{"compound": "tetragonal LiYO₂", "space_group": "I4₁/amd, tetragonal", "experiment": "LiYO2 (P21/c): volume 12.87 Å³/atom (diffraction)", "method": "HSEsol+SOC", "volume [Å^3/atom]": 12.4}
{"compound": "In₃Ga₂P₂Sb₃", "space_group": "R3m, rhombohedral", "system": "[0001] axis strained uniaxially by +1%", "method": "SOGGA", "volume [Å^3/atom]": 28.3}
{"compound": "BaCaIn₂Al₂Te₈", "space_group": "P422, tetragonal", "system": "-3% (001) biaxial strain", "method": "r2SCAN", "remark": "without LO-TO splitting", "maximum zone-center phonon frequency (no LO-TO splitting) [cm^-1]": 326}
{"compound": "K₂CaCdBi₂", "space_group": "P-4m2, tetragonal", "method": "r2SCAN", "remark": "doubtful", "mh* (harmonic average over directions) [m₀]": 0.212}
{"compound": "BaO₂ (barium peroxide)", "space_group": "Immm, orthorhombic", "experiment": "BaO2 (I4/mmm): static permittivity 10.7 (298 K, at 2 MHz)", "method": "r2SCAN", "ε(0)": 11.5}
{"compound": "L12 Pt₃Cd", "system": "+1.6% (001) biaxial strain", "method": "GAM", "volume [Å^3/atom]": 17.0}
{"compound": "BeSiP₂", "space_group": "I-42d, tetragonal", "method": "r2SCAN", "polycrystalline shear modulus in the Voigt-Reuss-Hill approximation [GPa]": 76.71, "aggregate Young's modulus Y (VRH) [GPa]": 183.2, "single-crystal elastic constant C11 [GPa]": 175.7, "single-crystal elastic constant C12 [GPa]": 59.57, "single-crystal elastic constant C13 [GPa]": 62.15, "single-crystal elastic constant C33 [GPa]": 180.5}
{"compound": "beta-cristobalite-type germania", "space_group": "I-42d, tetragonal", "system": "+2.4% axial strain along [001] at fixed cross-section", "experiment": "unstrained GeO2 (amorphous): optical gap 5.6 eV (absorption edge, fused glass)", "method": "DD-RSH-CAM", "computed bandgap energy [eV]": 8.65}
{"compound": "Ca₃MgTe₄", "space_group": "P-43m, cubic", "method": "PBEsol", "E_f [eV atom⁻¹]": -1.19}
{"compound": "bismuthinite (bismuth(III) sulfide)", "space_group": "Pnma, orthorhombic", "system": "-0.75% (100) biaxial strain", "method": "MACE-MPA-0+D3(BJ) (machine-learned potential)", "lowest q = 0 optical phonon frequency ν_opt (minus sign if imaginary) [cm^-1]": 17.02}
{"compound": "BaPdGe2", "space_group": "R-3m", "method": "PET-OMat-S (machine-learned potential)", "polycrystalline shear modulus in the Voigt-Reuss-Hill approximation [GPa]": 20.53, "aggregate Young's modulus Y (VRH) [GPa]": 55.11, "single-crystal elastic constant C11 [GPa]": 106.0, "single-crystal elastic constant C12 [GPa]": 63.97, "single-crystal elastic constant C13 [GPa]": 29.34, "single-crystal elastic constant C33 [GPa]": 82.70}
{"compound": "SrAu2AgAl2", "space_group": "C2/m", "method": "LDA", "density of electronic states g(E) within roughly 0.4 eV on either side of the Fermi level [states/eV per atom]": 0.356}